PBE predicts that BaNiSTe (Pmm2) (remark: doubtful: it includes the strain energy of another functional's geometry) has a formation energy per atom of -0.98 eV/atom.
PBE gives tetragonal Ruddlesden-Popper Hf2Sr3O7 (biaxial ε∥ = -0.8%, (001) plane) a theoretical direct band gap of 3.914 eV.
r²SCAN predicts that Zr2AsN2 (I4/mmm) (P = 2 GPa) has an a of 3.655 Å, a unit-cell parameter c of 12.11 Å, a calculated density of 5.862 g/cc, a ⟨dNN⟩ of 2.331 Å and a mean distance d_avg of the 4 nearest atoms from the Zr site of 2.096 Å.
revTPSS gives hafnium titanium vanadium silicide (HfTi2VSi4) (Pmm2) (remark: doubtful: it includes the strain energy of another functional's geometry) a formation energy per atom of -0.55 eV/atom.
PBE gives Zr3O (P6322) (-0.5% uniaxial strain along [11-20]) an electronic density of states near the Fermi level (within about 0.2 eV) of 0.708 states/eV per atom, a strain energy Es of 0.185 meV per atom and a longitudinal stress in uniaxial tension (+) or compression (−) of -0.631 GPa.
PBE predicts that holmium cobalt boride (Ho2Co5B4) (C2/m) has an atomic volume of 11.6 Å³ per atom.
r²SCAN gives HgS (P63mc) (started as P63mc (form 1)) a single-crystal elastic constant C44 of 12.29 GPa, a Voigt-Reuss-Hill Poisson ratio ν_VRH of 0.384, a longitudinal sound speed in the polycrystalline material of 3.231 km s⁻¹, a shear sound speed (polycrystalline) of 1.403 km s⁻¹ and a Debye temperature from elastic constants of 158.8 K. In experiments on HgS (cinnabar, P3121), the longitudinal speed of sound is 2.4 km/s and the transverse speed of sound is 1.27 km/s. In experiments on HgS (phase not stated), the Debye temperature is 152 K (calorimetric, extrapolated to 0 K).
PBEsol predicts that lead chloride (Fm-3m) has an atomic volume of 27.6 Å³ per atom. Experimentally, PbCl2 (Pnma) has a volume of 25.91 Å³/atom (diffraction).
MEAM (force field) predicts that the Mn-Co-Ni compound Mn2Co3Ni3 (P-4m2) (+2% [001] uniaxial strain) has a strain energy Es of 1.985 meV per atom and a longitudinal stress in uniaxial tension (+) or compression (−) of 2.848 GPa.
LDA predicts that a freestanding sheet of GeSb2Se2Te2 (uniaxial strain of +2.25% parallel to the shortest primitive vector) (remark: doubtful) has a VBM depth below vacuum of 5.81 eV.
rVV10 predicts that protactinium oxytribromide (C2/m) has a theoretical energy gap of 1.65 eV.
CHGNet 0.3.0 (machine-learned potential) gives Al3GaN4 (P3m1) an atomic volume of 10.9 Å³ per atom.